Simulation summary

Calculations on Fe2P-type Pt2Ge with r2SCAN+rVV10 yield an atomic volume of 15.3 Å^3/atom.
Calculations on Zr6AlN4 in P6_3/mmc with DFT (r2SCAN) yield an atomic volume of 14.8 Å^3/atom.
Calculations on ordered ZnGe0.5Si0.5N2 in P2_1 with DFT (r2SCAN) yield an atomic volume of 10.8 Å^3/atom.
Calculations on CrAl6Lu17O36 in P1 with DFT (r2SCAN) yield an atomic volume of 12.2 Å^3/atom.
With r2SCAN+rVV10, we obtain for BiErTe3 in R3m an atomic volume of 34.2 Å^3/atom.
With hybrid DFT (HSE06), we obtain for ZnNa2Se2 in Ibam an atomic volume of 24.0 Å^3/atom.
With DFT (r2SCAN), we obtain for AlRu3Gd2 in R-3m an atomic volume of 18.2 Å^3/atom.
With DFT (r2SCAN), we obtain for ScHo3O6 in R-3 an atomic volume of 13.8 Å^3/atom.
Calculations on HfTeSe4 in P2/m with vdW-DF-cx yield an atomic volume of 26.0 Å^3/atom.
With DFT (r2SCAN), we obtain for AuAgS in P2_1/m an atomic volume of 22.9 Å^3/atom.
Calculations on Ca3AuN in Pm-3m with DFT (r2SCAN) yield an atomic volume of 22.2 Å^3/atom. In experiments on it, the volume is 22.42 Å³/atom (diffraction).
With DFT (r2SCAN), we obtain for ZnBa4Si3 in Amm2 an atomic volume of 32.8 Å^3/atom.
Calculations on Bi2Te2S in R-3m with HSE06+D3 yield an atomic volume of 29.5 Å^3/atom. Measurements on it find a volume of 32.29 Å³/atom (diffraction).
With B3LYP, we obtain for Al26BP27 in F-43m an atomic volume of 20.6 Å^3/atom.
Calculations on Mn3Nb6O11 in P-3m1 with hybrid DFT (HSE06) yield an atomic volume of 12.1 Å^3/atom.
With r2SCAN+rVV10, we obtain for Sc2SnTe4 in Pnma an atomic volume of 30.1 Å^3/atom.
Calculations on Ti7Mg2O15 in P2_1/m with DFT (r2SCAN) yield an atomic volume of 11.4 Å^3/atom.
Calculations on InCu2Mg6 in P-62m with DFT (r2SCAN) yield an atomic volume of 19.2 Å^3/atom.
With DFT (r2SCAN), we obtain for ZnNi6Mn in Fm-3m an atomic volume of 11.1 Å^3/atom.
Calculations on Zn4Cu4Sr3 in Immm with r2SCAN+rVV10 yield an atomic volume of 21.0 Å^3/atom.
Calculations on ScCuSeS in C2/m with r2SCAN+rVV10 yield an atomic volume of 19.3 Å^3/atom.
Calculations on Ca4N2S in Pnma with r2SCAN+rVV10 yield an atomic volume of 18.3 Å^3/atom.
With DFT (r2SCAN), we obtain for Fe4Co5Ge in C2/m an atomic volume of 11.6 Å^3/atom.
With DFT (r2SCAN), we obtain for V4NaO8 in I4/m an atomic volume of 10.8 Å^3/atom.